Calculated properties

formula & space group & system & functional & remark & result & experiment \\
\hline
Hf₂S₃Se₃Ti & #1 & pressurized to 1.5 GPa & DFT-LDA & doubtful: the gap is so narrow that the bands may be crossed or inverted & theoretical smallest direct gap 0.612 eV & - \\
antifluorite sodium sulfide & - & - & DD-RSH-CAM & - & theoretical smallest direct gap 4.594 eV & - \\
ordered Mg₀.₂₅Cd₀.₂₅Hg₀.₂₅Zn₀.₂₅O & #8 & - & HSE06 hybrid DFT & - & theoretical smallest direct gap 1.145 eV & - \\
GeSi3 & R3m & -1.6% biaxial strain in the (0001) plane & DFT (PBEsol) & - & theoretical smallest direct gap 1.282 eV & - \\
α-quartz GeO2 & P3121 & +4.5% shear strain between [1-100] and [11-20] & M05 & - & theoretical smallest direct gap 6.545 eV & unstrained GeO2 (hexagonal, quartz type, P3121): band gap = 6.6 eV \\
Mg₃STe₂ & #9 & - & r2SCAN meta-GGA & - & theoretical smallest direct gap 2.947 eV & - \\
Ag₂Se₂SiTe & #36 & - & DFT (PBEsol) & - & theoretical smallest direct gap 0.600 eV & - \\
Ba2SrH3O3Br3 & R3 & +2% uniaxial strain along [11-20], other dimensions held & r2SCAN+D3(BJ) & - & theoretical smallest direct gap 4.777 eV & - \\
barium aluminum tantalate (Ba₂AlTaO₆) & #225 & [001] axis strained by +1.5%, remaining dimensions unchanged & HSE06 hybrid DFT & - & theoretical smallest direct gap 4.712 eV & - \\
HgP₂ & #194 & - & HSE06 hybrid DFT & doubtful: it relaxed to a cell whose proportions differ from the given one's by over 8% & theoretical smallest direct gap 0.875 eV & - \\
Bi4O7 & P-1 & - & GW (G0W0 from r2SCAN) & - & theoretical smallest direct gap 2.545 eV & band gap = 1.82 eV (powder, UV-vis diffuse reflectance) \\
ordered Cs₀.₅K₀.₅NaTe & #99 & - & HSE06 hybrid DFT & - & theoretical smallest direct gap 2.733 eV & - \\
As₂CuIn₃S₂ & #115 & - & HSE12s & - & theoretical smallest direct gap 0.799 eV; Voigt–Reuss–Hill shear modulus 28.52 GPa; E_Hill 74.21 GPa; elastic constant C11 113.4 GPa; elastic constant C12 29.45 GPa; elastic constant C13 49.25 GPa & - \\
ordered AgGaS₁.₅Te₀.₅ & #5 & - & DD-RSH-CAM & - & theoretical smallest direct gap 2.268 eV & - \\
alpha-lithium oxide & - & - & r2SCANh & - & theoretical smallest direct gap 7.054 eV & - \\
ordered SrS₀.₅Te₀.₅ & #166 & - & r2SCAN meta-GGA & - & theoretical smallest direct gap 2.686 eV & - \\
gamma-P3N5 & Imm2 & at 4 GPa & PBE0-1/3 & - & theoretical smallest direct gap 6.372 eV & - \\
AlAsSeSi & #156 & -1% axial strain in the [112̄0] direction & HSE06+D3 & - & theoretical smallest direct gap 2.597 eV; strain-induced change in total energy 0.874 meV atom⁻¹; uniaxial stress (tension positive) -1.176 GPa & - \\
CCl₆In₄O & #160 & - & r2SCAN+D3(BJ)-ATM & - & theoretical smallest direct gap 2.389 eV & - \\
pseudowollastonite-type strontium metasilicate & - & +3.6% (001) biaxial strain, out-of-plane dimension fixed & GW (G0W0 from PBEsol) & - & theoretical smallest direct gap 6.838 eV & - \\
γ′-gallium selenide & - & - & r2SCAN+D3(BJ) & - & theoretical smallest direct gap 1.294 eV & GaSe (P-6m2): smallest direct gap = 2.13 eV (10 K, quoted from Cingolani 1988) \\
Ga₅InSSe₅ & #8 & pressurized to 4 GPa & HSE06+D3(BJ) & - & theoretical smallest direct gap 1.854 eV & - \\
WO2Cl2 & Pmc21 & -3% biaxial strain in the (100) plane, other dimensions held & M08-SO & - & theoretical smallest direct gap 5.355 eV & unstrained WO2Cl2 (Cc): band gap = 2.8 eV (UV-vis diffuse reflectance) \\
Ca2SnF8 & C2/m & +0.75% shear strain between [010] and [001] & DFT (PBEsol) & - & theoretical smallest direct gap 4.748 eV & - \\